DFT results

Within GGA-PBEsol, TiS2 [P4_2/mnm] (under 6 GPa pressure) is found to have a density of states within about 0.2 eV of the Fermi energy of 0.154 states/eV per atom.
Within evGW0@r²SCAN, NiAs-type MgTe [P63/mmc] (+1.5% biaxial strain in the (0001) plane) is found to have a calculated lowest direct bandgap of 2.978 eV. Measurements on unstrained MgTe (F-43m) find a band gap of 3.5 eV (quoted in the Experimental column of Table 1).
1T-SnSe2 [P-3m1] was studied in DFT-LDA, where its strong optical absorption onset E_onset at 10 μm⁻¹ equals 1.361 eV, its reflectance R at λ = 589 nm equals 38.38 %, its n at 589 nm equals 3.835, its extinction coefficient at 589 nm equals 1.233, its n at 193 nm equals 1.184 and its extinction coefficient at 193 nm equals 2.435. In experiments on it, the refractive index is 3.26 (in the basal plane).
Within GW (G0W0@HSE06), NaAlSe2 [I4/mcm] is found to have a calculated E_gap of 4.00 eV.